{"formula": "HfN4Si2", "sg": "R3m", "case": "fixed GeSi2N4 cell", "xc": "GFN1-xTB (tight binding)", "computed E_gap [eV]": 1.38}
{"formula": "Cu3Ir3V2", "sg": "P-4m2", "case": "under an applied pressure of 5 GPa", "xc": "PW91", "computed E_gap [eV]": 0.00}
{"formula": "In7N8Y", "sg": "P4/mmm", "case": "fixed YSc7N8 cell", "xc": "DFT-PBEsol", "computed E_gap [eV]": 0.56}
{"formula": "SnGeSe2", "sg": "R-3m", "case": "-1.5% biaxial strain in the (11-20) plane", "xc": "DFT-PBE", "computed E_gap [eV]": 0.00}
{"formula": "Mg4O6SnZn", "sg": "P2/m", "case": "under an applied pressure of 6 GPa", "xc": "HSE06@PBE", "computed E_gap [eV]": 1.32}
{"formula": "ZrO2 (zirconium dioxide)", "sg": "P42/nmc", "case": "-3% strain applied along the [001] axis", "xc": "HSE06@PBE", "computed E_gap [eV]": 5.75, "observed": "unstrained ZrO2 (tetragonal, P42/nmc): band gap = 5.8 eV"}
{"formula": "Al3BiO6", "sg": "R3", "xc": "DFT-HSE06", "computed E_gap [eV]": 3.88}
{"formula": "ordered Mo0.5W0.5N", "sg": "P3m1", "case": "+1% biaxial strain parallel to (10-10), zero out-of-plane strain", "xc": "DFT-PBE", "computed E_gap [eV]": 0.00}
{"formula": "ordered In0.625Ga0.125Al0.25N", "sg": "Cm", "case": "(001) biaxial strain, ε = -3.6%", "xc": "HSE06@PBE", "computed E_gap [eV]": 1.59}
{"formula": "CoGa2Mn3V2", "sg": "R3m", "xc": "DFT-PBEsol", "computed E_gap [eV]": 0.00}
{"formula": "AgNi2Sn", "sg": "Pmm2", "case": "on the lattice of AgCu2Sn", "xc": "DFT-PBEsol", "computed E_gap [eV]": 0.00}
{"formula": "ordered AlP0.5As0.5", "sg": "P3m1", "case": "under an applied pressure of 1 GPa", "xc": "HSE06@PBE", "computed E_gap [eV]": 2.30}
{"formula": "B2BaO7Sc2", "sg": "R32", "xc": "DFT-HSE06", "computed E_gap [eV]": 5.74}
{"formula": "PtS2", "case": "sheet, +2% biaxial strain in its plane", "xc": "DFT-HSE06", "computed E_gap [eV]": 2.54}
{"formula": "RbCl", "sg": "Pm-3m", "xc": "LDA (VWN)", "computed E_gap [eV]": 4.70, "observed": "RbCl (Fm-3m): band gap = 8.3 eV"}
{"formula": "LaScO3 (lanthanum scandate)", "sg": "P63/mmc", "case": "+1% strain applied along the [0001] axis", "xc": "DFT-PBE", "computed E_gap [eV]": 3.29, "observed": "unstrained LaScO3 (Pnma): band gap = 6.0 eV (onset of optical conductivity)"}
{"formula": "LaYSc2O6", "sg": "R3", "xc": "DFT-HSE06", "computed E_gap [eV]": 5.84}
{"formula": "HfSnO4", "sg": "P-4m2", "xc": "GW (G₀W₀@PBE)", "computed E_gap [eV]": 2.85}
{"formula": "As2Cl2FeNb", "sg": "P-6m2", "case": "AFM, alternating (10-10) planes", "xc": "DFT-PBEsol", "computed E_gap [eV]": 0.00}
{"formula": "ordered In0.5Ga0.25Al0.25P", "sg": "Fmm2", "xc": "HSE06@PBE", "computed E_gap [eV]": 1.98, "observed": "In0.5Ga0.25Al0.25P (alloy, F-43m): band gap = 2.25 eV (disordered alloy, at direct-indirect crossover composition)"}
{"formula": "ordered Sc0.75Al0.25N", "sg": "R-3m", "case": "-1.5% strain applied along the [11-20] axis", "xc": "DFT (LDA)", "remark": "doubtful: the gap is so narrow that the bands may be crossed or inverted", "computed E_gap [eV]": 0.05}
{"formula": "CoBr2 (cobalt bromide)", "case": "atomically thin sheet", "xc": "DFT-HSE06", "computed E_gap [eV]": 3.50}
{"formula": "Sc2GaAl3N6", "sg": "P-1", "xc": "DFT-HSE06", "computed E_gap [eV]": 2.60}
{"formula": "AlInN3Y", "sg": "P3m1", "xc": "DFT-r2SCAN", "computed E_gap [eV]": 2.00}